First-principles data

BLYP gives szomolnokite (FeSO4·H2O) in #15 a lattice constant a of 7.076 Å, a lattice constant b of 7.899 Å, a lattice constant c of 7.873 Å and a cell angle β of 114.74 degrees. When it is measured, a = 7.086, b = 7.554, c = 7.78 Å (monoclinic kieserite type (alpha), single crystal, 293 K, C2/c setting, single-crystal XRD, on the paper's own axes).

r2SCAN predicts that tetragonal barium peroxide in #139 (remark: of the electrons alone, at long wavelengths) has a refractive index of 1.83 and a birefringence of 0.0692. Measurements on it find a refractive index of 1.775 (at 589 nm, middle principal value).

HSE06 predicts that KAg11V4O16 in Pbca has a formation energy of -1.2 eV per atom.

SCAN predicts that Ag2PdO2 in #71 has a theoretical band gap of 0.3 eV.

vdW-DF-cx gives CePt in #63 a formation energy of -1.0 eV per atom. In the lab, it shows a formation enthalpy of -207.6 kJ/mol (298 K, high temperature calorimetry).

revTPSS predicts that B2 ScIr in #221 has a lattice constant a of 3.196 Å. When it is measured, a = 3.205 Å (CsCl type).

HSEsol gives CeCoIn5 in P4/mmm a volume of 23 Å³ per atom. Measurements on it find a volume of 22.80 Å³/atom (diffraction).

r2SCAN-L predicts that Tl2Hg3Se4 in #15 has a theoretical least direct gap of 1.39 eV. When it is measured, the optical gap is 1.57 eV (at an unstated temperature).

r2SCAN0 gives γ-CsPbI3 in Pnma a theoretical band gap of 3.2 eV.

revPBE gives Ti2Ag in I4/mmm a volume of 18 Å³ per atom.

optB88-vdW predicts that Cs2CuCl4 in Pnma has a formation energy of -1.6 eV per atom.

HSE06 gives DyFeO3 orthoferrite (at the r2SCAN+D4 geometry) (remark: on the structure from r²SCAN+D4, of the electrons alone, at long wavelengths) a refractive index of 2.23 and a birefringence of 0.0512. Experimentally, it has a size of the birefringence of 0.034 (orthorhombic perovskite, at 633 nm).

B3LYP predicts that antimonselite (antimony triselenide) (remark: without LO-TO splitting) has a highest zone-center phonon of 238 cm⁻¹. Measurements on Sb2Se3 (Pnma) find a highest zone-centre phonon of 213.3 cm⁻¹ (orthorhombic Pbnm, single crystal, Raman spectroscopy).

HSE06 gives nantokite (cuprous chloride) a bulk modulus of 46 GPa. Experimentally, CuCl (F-43m) has a bulk modulus of 39.3 GPa (sphalerite).

r2SCAN0 gives Nb2AlC MAX phase (remark: without LO-TO splitting) a highest zone-center phonon of 661 cm⁻¹.

optB88-vdW predicts that CrB-type niobium monoboride has a formation energy of -0.8 eV per atom.

rVV10 predicts that α-quartz-type GaAsO4 in P3121 has a lattice constant a of 4.992 Å and a lattice constant c of 11.575 Å. Experiment gives it a = 4.993, c = 11.366 Å (293 K, diffraction).

vdW-DF-cx gives BaCuSeF in #129 a formation energy of -2.1 eV per atom.

revPBE+D3 gives t-sodium thiophosphate (remark: the highest polar mode's) a TO phonon at Γ of 554 cm⁻¹.

r2SCANh predicts that rhenium tetraboride in #194 has an isotropic shear modulus of 254 GPa, an isotropic Young's modulus of 608 GPa, an isotropic Poisson's ratio of 0.195, an elastic constant C11 of 627 GPa, an elastic constant C12 of 127 GPa and an elastic constant C13 of 118 GPa.

vdW-DF-cx predicts that Sn2P2Se6 in P21/c has a formation energy of -0.2 eV per atom.

revPBE gives half-Heusler titanium cobalt antimonide in #216 a bulk modulus of 135 GPa.

HSE06 gives zinc-blende indium(III) antimonide (remark: of the electrons alone, at long wavelengths) a refractive index of 3.81 and a birefringence of 0.000. In experiments on it, the refractive index is 4 (zincblende, infrared).

SCAN gives claudetite (arsenic(III) oxide) a volume of 16 Å³ per atom. Measurements on it find a volume of 15.41 Å³/atom (diffraction).